DFT results

compound, symmetry, functional, result, experiment
Ge1 O8 Th2 Ti1, "I-4m2, #119", "r2SCAN, quasi-harmonic to first order", "mean linear thermal expansion coefficient at 300 K from r2SCAN 2.4 ppm/K; average linear thermal expansion coefficient from 300 to 1000 K calculated with r2SCAN 3.3 ppm/K; Grüneisen γ (300 K, r²SCAN) 0.54", -
CaWO4, I41/a, "r2SCAN, quasi-harmonic to first order", "mean linear thermal expansion coefficient at 300 K from r2SCAN 12.0 ppm/K; average linear thermal expansion coefficient from 300 to 1000 K calculated with r2SCAN 13.3 ppm/K; Grüneisen γ (300 K, r²SCAN) 1.23", "linear thermal expansion coefficient = 14.1 10⁻⁶/K (scheelite, polycrystal, 298 to 1123 K, dilatometry), Grüneisen parameter = 1.248 (tetragonal, 293 K, Hill average of measured adiabatic single-crystal elastic constants)"
Be1 O3 Si1, "Aem2, #39", "r2SCAN, quasi-harmonic to first order", "mean linear thermal expansion coefficient at 300 K from r2SCAN 3.3 ppm/K; average linear thermal expansion coefficient from 300 to 1000 K calculated with r2SCAN 5.7 ppm/K; Grüneisen γ (300 K, r²SCAN) 0.39; axial thermal expansivity along a at T = 300 K from r²SCAN 3.5 ppm/K; r2SCAN lattice thermal expansion coefficient (1/b)(db/dT) at 300 K 0.2 ppm/K; α_c (300 K, r²SCAN) 6.3 ppm/K", -
LiBa3Rh, P63/mmc, "r2SCAN+rVV10, quasi-harmonic to first order", "mean linear thermal expansion coefficient at 300 K from r2SCAN 24.9 ppm/K; Grüneisen γ (300 K, r²SCAN) 0.83", -
F1 Li2 Nb1 O2, "P63/mmc, #194", "r2SCAN, quasi-harmonic to first order", "mean linear thermal expansion coefficient at 300 K from r2SCAN 16.1 ppm/K; Grüneisen γ (300 K, r²SCAN) 1.70; axial thermal expansivity along a at T = 300 K from r²SCAN 11.5 ppm/K; r2SCAN lattice thermal expansion coefficient (1/b)(db/dT) at 300 K 11.5 ppm/K; α_c (300 K, r²SCAN) 25.4 ppm/K", -
Ba(OH)2·H2O, Cm, "r2SCAN+rVV10, quasi-harmonic to first order", "mean linear thermal expansion coefficient at 300 K from r2SCAN 28.0 ppm/K; Grüneisen γ (300 K, r²SCAN) 1.65; r2SCAN thermal pressure coefficient at 300 K 3.82 MPa/K", -
epsilon-iron oxyhydroxide, "Pmn21, #31", "r2SCAN+rVV10, quasi-harmonic to first order", "mean linear thermal expansion coefficient at 300 K from r2SCAN 9.4 ppm/K; average linear thermal expansion coefficient from 300 to 1000 K calculated with r2SCAN 12.1 ppm/K; Grüneisen γ (300 K, r²SCAN) 1.27", "linear thermal expansion coefficient = 8.7 10⁻⁶/K (give or take 2.3, at 300 K, by x-ray diffraction under pressure)"